Eu4As2O (I4/mmm): calculated and measured properties

Volume
- calculated, r²SCAN+rVV10: 25.09 Å³/atom
- calculated, HSE12s: 26.97 Å³/atom
- calculated, SevenNet-0 (machine-learned potential): 25.94 Å³/atom
- calculated, PBEsol: 24.19 Å³/atom
- calculated, HSE06: 26.65 Å³/atom
- calculated, r²SCAN: 25.54 Å³/atom
- experiment: 26.57 Å³/atom (diffraction)

Lattice constant c
- calculated, PBEsol: 15.64 Å
- experiment: 16.193 Å (diffraction)

Lattice constant a
- calculated, PBEsol: 4.653 Å
- experiment: 4.792 Å (diffraction)